{"compound": "La3CuGe2", "space_group": "Pnma", "method": "r²SCAN", "D_calc [g/cm3]": 6.44, "signed distance to the hull of all other phases (positive above) [meV/atom]": 28, "cohesive energy per atom [eV atom⁻¹]": 4.67, "N(EF) [per eV per atom]": 0.42}
{"compound": "Zn3Au2Ca", "space_group": "P6/mmm", "method": "r²SCAN", "current spin polarization (I_maj − I_min)/(I_maj + I_min) [%]": 0.0}
{"compound": "LiPt2Pb3", "space_group": "R3m", "method": "r²SCAN", "atomic volume [Å3/atom]": 24}
{"compound": "ordered Ga0.5Al0.5As", "space_group": "R3m", "method": "r²SCAN+rVV10", "total (electronic + ionic) dielectric constant": 12}
{"compound": "Ga3Pd2", "space_group": "P-3m1", "method": "PBEsol, quasi-harmonic to first order", "direction-averaged linear CTE at 300 K from PBEsol [10⁻⁶/K]": 13.3, "average linear thermal expansion coefficient from 300 to 1000 K calculated with PBEsol [10⁻⁶/K]": 13.6, "mode-averaged Grüneisen parameter at 300 K calculated with the PBEsol functional": 1.90, "isochoric thermal pressure coefficient at 300 K calculated with the PBEsol functional [MPa/K]": 4.73}
{"compound": "GaLa3", "space_group": "Cmcm", "method": "PBE", "net spin moment [μ_B/atom]": 0.0}
{"compound": "NaPo", "space_group": "P63/mmc", "method": "r²SCAN+rVV10", "D_calc [g/cm3]": 5.59, "cohesive energy per atom [eV atom⁻¹]": 2.47, "N(EF) [per eV per atom]": 0.465}
{"compound": "Ho2ZnTiO6", "space_group": "P21/c", "method": "PBEsol", "remark": "4f levels left out", "calculated Eg (direct) [eV]": 2.30}
{"compound": "Al2ThGe2", "space_group": "P-3m1", "method": "linear response in r²SCAN", "electron-phonon mass enhancement parameter λ": 0.53}
{"compound": "ScRh3Ir2", "space_group": "R-3m", "method": "r²SCAN, for the best-conducting or the mean polarisation", "lowest plasmon excitation energy (polarization-averaged or polarized along the best-conducting direction) [eV]": 10.70}
{"compound": "PdRb2S2", "space_group": "Immm", "method": "r²SCAN+rVV10", "net spin moment [μ_B/atom]": 0.0}
{"compound": "TaNaO2", "space_group": "P63/mmc", "method": "HSE06", "net spin moment [μ_B/atom]": 0.0}
{"compound": "InPS4", "space_group": "Pc", "method": "r²SCAN+rVV10", "maximum electromechanical coupling coefficient k_t² [%]": 2.7, "maximum longitudinal piezoelectric strain coefficient [pC/N]": 8.5, "maximum longitudinal piezoelectric constant e33 [C/m2]": 0.38, "maximum effective transverse piezoelectric coefficient e31,f [C/m2]": 0.30, "maximum piezoelectric voltage constant g33 [mV m/N]": 114.0, "largest ratio of the squared effective piezoelectric coefficient e31,f to the absolute permittivity [GPa]": 1.0}
{"compound": "HgRb2F4", "space_group": "I4/mmm", "method": "r²SCAN", "D_calc [g/cm3]": 5.15, "signed distance to the hull of all other phases (positive above) [meV/atom]": 6, "cohesive energy per atom [eV atom⁻¹]": 3.16}
{"compound": "GaAgCs2F6", "space_group": "Fm-3m", "method": "HSE06", "calculated Eg (direct) [eV]": 4.88}
{"compound": "Li2Ni2TiO5", "space_group": "C2/m", "method": "r²SCAN+U", "atomic volume [Å3/atom]": 9}
{"compound": "RhBa2H4", "space_group": "I4/mmm", "method": "r²SCAN+rVV10", "remark": "the magnetic order is undecided", "net spin moment [μ_B/atom]": 0.0}
{"compound": "TaTiInO6", "space_group": "P42", "method": "evGW0 from r²SCAN", "Eg^dir (evGW₀) [eV]": 4.44}
{"compound": "MgSb2O6", "space_group": "P-31m", "method": "HSE06", "calculated Eg (direct) [eV]": 4.47, "D_calc [g/cm3]": 5.74, "signed distance to the hull of all other phases (positive above) [meV/atom]": 66, "observed": "MgSb2O6 (P42/mnm): optical gap = 4.3 eV (powder, optical); MgSb2O6 (bystromite, P42/mnm): density = 5.7 g/cm³"}
{"compound": "NaK2BAs2", "space_group": "Immm", "method": "r²SCAN+rVV10", "atomic volume [Å3/atom]": 29}
{"compound": "rutile TiO2", "space_group": "P42/mnm", "system": "gap: HSE06, wavelength: 589, thickness: 500", "method": "r²SCAN+rVV10", "calculated Kane energy at the minimum direct band gap [eV]": 0.00}
{"compound": "GaLiSi2O6", "space_group": "C2", "method": "r²SCAN", "net spin moment [μ_B/atom]": 0.0}
{"compound": "Zr2NaAsTe2", "space_group": "R-3m", "method": "linear response in PBEsol", "electron-phonon mass enhancement parameter λ": 0.45}
{"compound": "In3AsSe2S", "space_group": "Cm", "method": "a calculation of effective masses (r²SCAN on HSE06+D3's structure, without spin-orbit coupling)", "⟨mh*⟩ [m₀]": 0.48, "electron density-of-states effective mass [m₀]": 0.15, "minimum directional electron effective mass [m₀]": 0.11, "maximum directional electron effective mass [m₀]": 0.22, "CB to CB+1 separation ΔE at the CBM k-point [eV]": 1.32, "m*_DOS,h [m₀]": 1.27}
{"compound": "NaP", "space_group": "P212121", "method": "r²SCAN", "electron density-of-states effective mass [m₀]": 0.61, "minimum directional electron effective mass [m₀]": 0.26, "maximum directional electron effective mass [m₀]": 1.80, "CB to CB+1 separation ΔE at the CBM k-point [eV]": 0.50, "m*_DOS,h [m₀]": 1.32, "minimum eigenvalue of the hole effective-mass tensor [m₀]": 0.60}
{"compound": "IrCaBaH7", "space_group": "P3m1", "method": "PBE", "atomic volume [Å3/atom]": 13}
{"compound": "NbH", "space_group": "Fm-3m", "method": "r²SCAN", "D_calc [g/cm3]": 7.78, "cohesive energy per atom [eV atom⁻¹]": 4.53, "N(EF) [per eV per atom]": 0.68, "observed": "NbH (phase not stated): density = 7.6 g/cm³"}
{"compound": "LiI·H2O", "space_group": "Pmma", "method": "r²SCAN+D4", "minimum energy spacing between the highest and second-highest valence bands near the band edge [eV]": 0.00, "minimum eigenvalue of the hole effective-mass tensor [m₀]": 0.63, "hole effective mass in the heaviest direction [m₀]": 3.22, "vertical energy spacing from the valence band edge to the next band below [eV]": 0.00, "in-plane hole effective mass anisotropy (max/min)": 5.1, "lightest in-plane hole effective mass [m₀]": 0.63}
{"compound": "Y2TlO2", "space_group": "I4/mmm", "method": "r²SCAN", "D_calc [g/cm3]": 6.67, "signed distance to the hull of all other phases (positive above) [meV/atom]": 56, "cohesive energy per atom [eV atom⁻¹]": 5.87, "N(EF) [per eV per atom]": 0.43}
{"compound": "CuNaO", "space_group": "I4/mmm", "method": "r²SCAN+rVV10", "calculated band gap Eg [eV]": 1.7}
{"compound": "PdSr2SiC6", "space_group": "P-6m2", "method": "r²SCAN", "flat-surface solar absorptance [%]": 42, "−Re(ε)/Im(ε) at a wavelength of 800 nm": 1.15, "reflectivity R(λ = 800 nm) [%]": 65, "daylight transmittance at a film thickness of 10 nm [%]": 64, "polarised reflectance contrast ΔR at 800 nm [points]": 52}
{"compound": "ZnIn2Te4", "space_group": "I-4", "method": "PBEsol", "high-frequency dielectric constant": 10.81, "lowest optical phonon frequency ω_opt(Γ) [cm⁻¹]": 49, "frequency of the highest optical mode at the Γ point (LO–TO splitting included) [cm⁻¹]": 192}